Computed values

Crystal & Theory & net spin moment [μ_B/atom] & observed \\
\hline
C15 Ni$_2$Sc & HSE06+D3 & 0.03 & - \\
GdFeO3-type TiYO$_3$ & r2SCAN+U & 0.20 & saturation moment per atom 0.168 μB (orthorhombic GdFeO3-type perovskite, single crystal, 5 K, SQUID magnetometry) \\